Computed values

Calculations on lead titanium oxide [R3m, #160] (in the unit cell of PbHfO3) with r2SCAN yield a lowest optical phonon at the zone centre (negative if imaginary) of 67.66 cm⁻¹, a mean electronic relative permittivity of 5.797, a long-wavelength refractive index (mean over directions) of 2.408 and a birefringence (extraordinary less ordinary index) of -0.312. In the lab, unstrained PbTiO3 (P4mm) shows an electronic permittivity of 7 (300 K) and a refractive index of 2.668 (ceramic, at 633 nm, 300 K, ellipsometry).
Calculations on zinc metasilicate [R-3c, #167] with PBEsol yield a mean electron effective mass of 0.31 electron masses.
Calculations on Ba2Au3Ga [Pmm2, #25] with PET-OMAD-S (machine-learned potential) yield a volume of 27.3 Å³ per atom.
With HSE06, we obtain for Na2S [Pnma] a density of 2.031 g/cm³, a mean distance to the nearest neighbour of 2.776 Å, a lattice constant a of 7.116 Å, a lattice constant b of 4.298 Å, a lattice constant c of 8.344 Å and a mean distance from Na to its 3 nearest neighbours of 2.828 Å. In the lab, Na2S (Fm-3m) shows a density of 1.856 g/cm³ (293 K).
Calculations on Y2AlGaO4S2 [I4mm, #107] with rev-vdW-DF2 yield a volume of 15.1 Å³ per atom.
Calculations on KLuO2 [P63/mmc] with PBEsol yield a formation energy of -2.81 eV per atom.
Calculations on Cd2ZnO3 [Cc] with BEEF-vdW yield a volume of 15.6 Å³ per atom.
Calculations on ZrInAl2 [P4/mmm, #123] with optB88-vdW (remark: doubtful) yield a mean Fermi velocity of 6.131 10⁵ m/s.